First-principles data

RbBe<sub>3</sub>H<sub>7</sub> (rubidium beryllium hydride) (P1) by r2SCAN+rVV10 → volume 10.5 Å³/atom
Gd3O2Cl5 (P21/m) by r2SCAN+rVV10 → volume 19.8 Å³/atom
LiBO<sub>2</sub> (I-42d) by r2SCANh → volume 7.1 Å³/atom [lab value: LiBO2 (P21/c): volume = 9.26 Å³/atom (diffraction)]
K<sub>2</sub>MnTeO<sub>6</sub> (P-6m2) by r2SCAN+U → volume 13.2 Å³/atom
TaVSi (I4/mmm) by r2SCAN → volume 14.6 Å³/atom
Zr<sub>3</sub>Nb<sub>2</sub>Rh<sub>3</sub> intermetallic (P6<sub>3</sub>/mcm) by PBE → volume 18.5 Å³/atom
NbVSe4 (P-6m2) by r2SCAN → volume 22.5 Å³/atom
NbSeCl3 (P2/c) by r2SCAN+D4 → volume 25.4 Å³/atom [lab value: volume = 25.03 Å³/atom (293 K, diffraction)]
SrPbHf<sub>2</sub>O<sub>6</sub> (strontium lead hafnium oxide) (Pmn2<sub>1</sub>) by PBE → volume 14.1 Å³/atom
BaAgP (barium silver phosphide) (P-6m2) by PBEsol → volume 25.1 Å³/atom [lab value: BaAgP (P63/mmc): volume = 25.76 Å³/atom (diffraction)]
KB<sub>2</sub>F<sub>7</sub> (P2<sub>1</sub>/c) by r2SCAN → volume 15.1 Å³/atom
Mn<sub>7</sub>Ni<sub>2</sub>Bi<sub>8</sub> intermetallic (P-3m1) by r2SCAN+rVV10 → volume 22.3 Å³/atom
Mn(HPO4)(OH) (Cc) by r2SCAN+U+rVV10 → volume 9.6 Å³/atom [lab value: Mn(HPO4)(OH) (C2/c): volume = 9.05 Å³/atom (4 K, diffraction)]
CrVF5 (C2/c) by PBE → volume 14.3 Å³/atom
BaHg<sub>2</sub>Sb<sub>2</sub> (barium mercury antimonide) (P-3m1) by r2SCAN → volume 32.9 Å³/atom
TiCoB<sub>3</sub> (titanium cobalt boride) (Cmcm) by r2SCAN → volume 8.2 Å³/atom